At the AM05+SOC level, 1T-VSe2 [P-3m1] shows a computed VBM–CBM gap of 0.00 eV.
According to MS-PBEl, Ba2SrGaO [#123] has a heat of formation of -1.14 eV/atom.
According to DFT-HSE06, ScS4 [#124] (remark: doubtful) has an average DOS within approximately ±0.2 eV of the Fermi level of 0.172 states/eV per atom.
At the GAM level, SrIrAlO6 [#163] (remark: without LO-TO splitting) shows a highest Γ-point phonon frequency of 693 cm⁻¹.
According to r2SCAN-L, Ni2Se3S [C2/m] (+1.5% biaxial strain in the (010) plane) has an average DOS within approximately ±0.4 eV of the Fermi level of 0.473 states/eV per atom.
At the EV93 level, Ga5P2As3 [#119] shows a computed VBM–CBM gap of 1.49 eV. In experiments on GaAs0.6P0.4 (alloy, F-43m), the band gap is 1.91 eV (300 K).
According to PBEsol+DMFT, Mo2Co3 [#166] (in the unit cell of Fe2Co3) has a maximum long-time d-shell magnetic moment in the paramagnetic phase of 0.666 μ_B, a largest instantaneous d-electron local moment of 1.748 μ_B and an effective mass enhancement of 1.679.
According to DFT-PBEsol, YScN2 [#12] has a volume of 12.8 Å3/atom.